{"compound": "Mg2SiO4", "space_group": "Fd-3m", "method": "GGA-PBEsol", "formation energy per atom [eV/atom]": -2.88, "expt.": "formation enthalpy = -2133 kJ/mol (γ, 298 K)"}
{"compound": "Sn3ZnMn2Sr2", "space_group": "#107", "method": "GGA-PBEsol", "theoretical density [g/cm3]": 5.699, "average nearest-neighbor distance [Å]": 2.835, "unit-cell parameter a [Å]": 4.221, "c-axis length [Å]": 23.11, "mean distance between the Sn site and its first-shell neighbors [Å]": 3.150}
{"compound": "PbSc2S4", "space_group": "#62", "system": "biaxially strained by -1.2% in the (001) plane", "method": "GGA-PBEsol", "unit-cell parameter a [Å]": 11.44, "unit-cell edge length b [Å]": 3.684, "c-axis length [Å]": 13.73, "theoretical density [g/cm3]": 4.882, "average nearest-neighbor distance [Å]": 2.606, "minimum first-shell distance around S [Å]": 2.528, "expt.": "PbSc2S4 (Pnma): a = 11.659, b = 3.753, c = 13.693 Å (diffraction, on the paper's own axes); unstrained PbSc2S4 (orthorhombic): density = 4.711 g/cm³ (X-ray density)"}
{"compound": "Pb3CdTe4", "space_group": "#221", "system": "(001) in-plane biaxial strain of +2.4%, no out-of-plane cell relaxation", "method": "PET-OMAD-S (machine-learned potential)", "strain energy per atom [meV per atom]": 12.81, "average in-plane normal stress (+ tensile, − compressive) [GPa]": 2.462}
{"compound": "Al2Li2SiGe3O12", "space_group": "#1", "system": "uniaxial strain ε = -0.8% along [100]", "method": "PET-OMat-S (machine-learned potential)", "strain energy per atom [meV per atom]": 0.358, "σ (uniaxial, tension positive) [GPa]": -1.311}
{"compound": "Sc3AlO6", "space_group": "#146", "method": "BLYP", "theoretical minimum vertical band gap [eV]": 4.421}
{"compound": "GaBSb2", "space_group": "#187", "method": "rVV10", "avg. Fermi velocity vF [10⁵ m/s]": 4.037}
{"compound": "SnCdS2", "space_group": "#99", "method": "rev-vdW-DF2", "atomic volume [Å³ per atom]": 24.2}
{"compound": "Zn2MgS3", "space_group": "#156", "method": "GGA-PBEsol", "formation energy per atom [eV/atom]": -1.00}
{"compound": "α-aluminium", "method": "GGA-PBE", "density of electronic states g(E) within roughly 0.2 eV on either side of the Fermi level [states/eV per atom]": 0.389, "avg. Fermi velocity vF [10⁵ m/s]": 15.00}
{"compound": "Sc2RhLi", "space_group": "#225", "method": "r²SCAN", "formation energy per atom [eV/atom]": -0.57}
{"compound": "RuHfSn2O6", "space_group": "#123", "method": "revPBE", "density of electronic states g(E) within roughly 0.2 eV on either side of the Fermi level [states/eV per atom]": 0.356, "spin polarization P close to the Fermi level [%]": -1.47, "largest local magnetic moment (spin contribution) [Bohr magnetons]": 0.852}
{"compound": "HgCd5S2Se4", "space_group": "#156", "system": "biaxially strained by +1.6% in the (0001) plane", "method": "Stillinger-Weber (force field)", "strain energy per atom [meV per atom]": 4.959, "average in-plane normal stress (+ tensile, − compressive) [GPa]": 1.813}
{"compound": "V4CuCaO12", "space_group": "#2", "system": "biaxially strained by -0.75% in the (001) plane", "method": "GGA-PBE", "theoretical energy gap [eV]": 0.74}
{"compound": "ScB7N8", "space_group": "#44", "method": "PBE+D3(BJ)", "theoretical density [g/cm3]": 2.541, "average nearest-neighbor distance [Å]": 1.497, "unit-cell parameter a [Å]": 2.605, "unit-cell edge length b [Å]": 24.95, "c-axis length [Å]": 4.678, "average distance from the Sc site to its 3 nearest neighbors [Å]": 1.744}
{"compound": "GaInSb2", "space_group": "#156", "method": "PBEsol+D3(BJ)", "formation energy per atom [eV/atom]": -0.01}
{"compound": "Hg2ClI", "space_group": "#107", "method": "r²SCAN+D3(BJ)", "unit-cell parameter a [Å]": 4.753, "c-axis length [Å]": 11.33, "theoretical density [g/cm3]": 7.311, "average nearest-neighbor distance [Å]": 2.568, "minimum first-shell distance around I [Å]": 2.726, "longest center-to-vertex distance in the I coordination polyhedron [Å]": 2.726}
{"compound": "InBN2", "space_group": "#25", "method": "HSE06", "theoretical minimum vertical band gap [eV]": 1.360}
{"compound": "caesium silver antimony chloride double perovskite", "method": "r²SCAN", "mh* (harmonic average over directions) [mₑ]": 0.406}
{"compound": "B2AsSb", "space_group": "#156", "system": "biaxially strained by -2.4% in the (0001) plane", "method": "GGA-PBE", "theoretical energy gap [eV]": 0.53}
{"compound": "ZrCu3Cs2F12", "space_group": "#166", "method": "GGA-PBE", "remark": "doubtful", "net spin moment [μB per atom]": 0.17}
{"compound": "BiInSTe2", "space_group": "R3m", "method": "PET-MAD-S 1.6 (machine-learned potential)", "remark": "doubtful: it includes the strain energy of another functional's geometry", "formation energy per atom [eV/atom]": -0.39}
{"compound": "VTa2O6", "space_group": "#113", "method": "PET-OMat-S (machine-learned potential)", "elastic-constant Debye temperature TD [K]": 483.4}
{"compound": "PbHfSr2O6", "space_group": "#225", "method": "MACE-MPA-0+D3(BJ) (machine-learned potential)", "longitudinal sound speed in the polycrystalline material [km/s]": 5.783, "shear sound speed (polycrystalline) [km/s]": 3.216, "elastic-constant Debye temperature TD [K]": 436.1}